The (100) surface of GaAl2As3 in I-4m2 (8.0 Å film) was studied in DFT-r2SCAN, where its theoretical lowest direct band-gap energy E<sub>dir</sub> equals 1.919 eV.

Within DFT-PBE, a Vac<sub>O</sub><sup>0</sup> center (site 4 of 5) in NbVO<sub>5</sub> in Cc (28-atom cell) is found to have a theoretical largest gap near E<sub>F</sub> of 1.486 eV and a theoretical energy separation between the highest filled and lowest empty states of 0.000 eV.

The (010) surface of marcasite-type OsP2 in Pnnm (8.8 Å film) was studied in DFT-r2SCAN, where its surface formation energy equals 2.03 J/m^2.

Within PW91, the RuRh(11-20) surface in R-3m (8.0 Å film) (remark: doubtful: it includes the strain energy of another functional's geometry) is found to have a surface formation energy of 2.60 J/m^2.

Within DFT-PBE, In<sub>3</sub>Al<sub>2</sub>BN<sub>6</sub> in P31m is found to have a transverse acoustic velocity v<sub>T</sub> in polycrystalline form of 3.620 km/s and a Θ<sub>D</sub> (elastic) of 521.5 K.

Within DFT-r2SCAN, the TiPtSi<sub>2</sub>(010) surface in Pmn2<sub>1</sub> (10.9 Å film) is found to have a density of states within about 0.2 eV of the Fermi energy of 0.448 states/eV per atom.

Within r2SCAN+rVV10, an atomically thin sheet of boron nitride (BN) in P-6m2 (2 layers) (remark: doubtful) is found to have an electron affinity of 1.02 eV. In experiments on BN (cubic, F-43m), the electron affinity is -0.3 eV.

Ta substituting for W (site 2 of 3) in TiW3Al2C2 in P3m1 (1 in 12) was studied in MACE-MPA-0 (machine-learned potential), where its energy of substitution equals -1.26 eV.

The (11-20) surface of wurtzite InN in P63mc (3.6 Å film) was studied in revPBE+D3(BJ), where its theoretical lowest direct band-gap energy E<sub>dir</sub> equals 1.370 eV. Experiment gives bulk InN (P63mc) a band gap of 0.7 eV (photoluminescence).

Within DFT (LDA), MoSeTe in Pm is found to have a directionally averaged hole effective mass (harmonic mean) of 1.308 mₑ.

Within r2SCAN+rVV10, a V<sub>Ge</sub><sup>0</sup> center in CoNi<sub>3</sub>GeSi<sub>3</sub> in Pm (32-atom cell, from the pure elements) (remark: doubtful: it includes the strain energy of another functional's geometry) is found to have an E<sub>form</sub> of 2.23 eV.

Within RPBE, the ordered Hf<sub>0.5</sub>Zr<sub>0.5</sub>O<sub>2</sub>(010) surface in Pmmn (3.6 Å film) is found to have an electron affinity of 2.32 eV.